formula, symmetry, system, theory, calculated direct band gap [eV], experimental value
LiScS2, P3m1, -1% biaxial strain in the (0001) plane, LDA, 1.266, -
CaSnO3, R-3, at 12 GPa, HSE06@PBE, 5.458, -
ordered Cd0.5Zn0.5Se, R3m, -, PBE0@PBE, 2.276, "Cd0.5Zn0.5Se (alloy, F-43m): band gap = 2.1 eV (experimental value quoted from Adachi's 2009 compilation)"
Sc2YLaO6, P-3m1, -1.5% biaxial strain in the (0001) plane, PBE0, 5.649, -
alpha-quartz GeO2, P3221, -, MS2, 3.689, "band gap = 6.6 eV (hexagonal, quartz type)"
Cd4SSe2Te, Pmm2, -, rSCAN, 0.927, -
GaAlN2, Pmn21, -, HSE, 4.415, -
BaReH9 (barium rhenium hydride), P63/mmc, -, GGA-PBE, 3.851, -
Ga2InYO6, P-3m1, -, GGA-PBE, 2.279, -
wurtzite gallium(III) phosphide, -, +1.5% uniaxial strain along [1-100], HSE06@PBE, 1.983, "GaP (wurtzite, P63mc): band gap = 2.13 eV (nanostructure, 4 K)"
ordered MoS1.5Te0.5, P3m1, -, PBE+D3(BJ), 0.980, -
Ge2NCl, -, sheet, HSE06@PBE, 1.827, -